Calculated properties

## Cu₅O₂(AsO₄)₂ (space group P1̄)
r²SCAN results
ΔEf: -0.99 eV atom⁻¹

## Na₂NiFeO₄ (space group P2/c)
r2SCAN+U results
ΔEf: -1.57 eV atom⁻¹

## Y₂Pt₂In (space group P4/mbm)
r²SCAN results
mass density: 10.32 g/cm3
electronic DOS g(EF): 0.57 per eV per atom

## K₂Na₄O₃ (space group P3̄m1)
r2SCAN+rVV10 results
calculated Eg: 1.33 eV

## YNi₂B₂C (space group I4/mmm)
r²SCAN results
volume: 10.7 Å3/atom

## SrSn₂ (space group Fd3̄m)
GGA-PBE results
mass density: 1.91 g/cm3
decomposition energy ΔEd (compound minus competing phases): 352 meV per atom
E_coh: 2.81 eV atom⁻¹

## EuMg₂Sb₂ (space group P3̄m1)
GGA-PBE results
bulk modulus B: 39 GPa

## CsGeIO₆ (space group P312)
r2SCAN+rVV10 results
mass density: 4.78 g/cm3
decomposition energy ΔEd (compound minus competing phases): 38 meV per atom
E_coh: 3.81 eV atom⁻¹

## Be₁₁C₄N₂ (space group Amm2)
r²SCAN results
ΔEf: -0.51 eV atom⁻¹

## YCr₄Ti₃O₁₂ (space group R3̄)
r2SCAN+U results
calculated minimum direct band gap: 1.14 eV

## ScN (space group Cmcm)
GGA-PBE results
ΔEf: -1.57 eV atom⁻¹
measured: ScN (Fm-3m): formation enthalpy = -285 kJ/mol (298 K)

## BaCuSi2O6 (space group Cmcm)
r²SCAN results
ΔEf: -2.67 eV atom⁻¹

## TiO₂ (space group Pbcn)
r²SCAN results
net magnetic moment μ: 0.00 μB per atom

## CrBTeO₅ (space group P2₁/m)
r2SCAN+U results
mass density: 4.70 g/cm3
decomposition energy ΔEd (compound minus competing phases): 65 meV per atom

## KGd(SeO₄)₂ (space group P3̄m1)
r²SCAN results
shear modulus: 18 GPa
Young's modulus E: 44 GPa

## Lu₃YN₄ (space group P4/mmm)
r²SCAN results
net magnetic moment μ: 0.00 μB per atom

## KSbS₂ (space group C2/c), start: r²SCAN
GW (G0W0 from r2SCAN) results
calculated Eg: 2.90 eV
measured: band gap = 1.67 eV (polycrystal, 300 K, database entry flagged as not calculated)

## Ca₃Ni₅Ga (space group P1̄), spin-unpolarized
r²SCAN results
volume: 15.7 Å3/atom

## MoAu₂ (space group Immm)
r²SCAN results
net magnetic moment μ: 0.00 μB per atom

## LaLuF₆ (space group Pmn2₁)
r²SCAN results
mass density: 6.72 g/cm3
E_coh: 6.12 eV atom⁻¹

## Pt₃S₂Cl₂ (space group Immm)
an optimally tuned hybrid (PBE-based, with a spin-orbit correction) results
offset of the lowest direct gap above the band gap, calculated with the optimally tuned hybrid: 0.42 eV

## Y₂Co₃Si₈ (space group I4mm)
r²SCAN results
volume: 14.8 Å3/atom

## Co3CrO4(OH)4 (space group P-1)
r2SCAN+rVV10 results
volume: 6.8 Å3/atom

## LuUO₄ (space group P4/mbm), gap: HSE06, wavelength: 589, thickness: 500
r2SCAN with independent particles and HSE06's gap, at long wavelengths results
index of refraction n(λ → ∞) at the independent-particle level: 2.21
Δn(ω→0) in the IPA: 0.110